First-principles data

Compound & Symmetry & Case & Method & Volume [Å3/atom] & lab value \\
\hline
AlGaP2 & P-4m2 & - & PET-OMat-S (machine-learned potential) & 20.9 & - \\
AlRhRuTa & P4mm & - & r²SCAN & 14.5 & - \\
rock-salt IRb & - & under 2 GPa pressure & LDA & 40.3 & IRb (Fm-3m) at ambient pressure: volume = 49.47 Å³/atom (diffraction) \\
wurtzite AlN & P63mc & (0001)-plane biaxial strain: +1.5% & PBE & 10.9 & unstrained AlN (P63mc): volume = 10.43 Å³/atom (diffraction) \\